DFT results

NiZnS$_2$ in Pc, No. 7 by DFT (r2SCAN) => net magnetization 0.00 μB per atom
Mn$_5$O$_6$ in C2/m, No. 12 by DFT (r2SCAN) => net magnetization 0.48 μB per atom
defect chalcopyrite Ga$_2$ZnSe$_4$ by HSEsol => calculated E$_{gap}$ 2.50 eV [observed: band gap = 2.47 eV (powder, 295 K, diffuse reflectance)]
GdNBr3 in F222 by DFT (r2SCAN) => net magnetization 0.00 μB per atom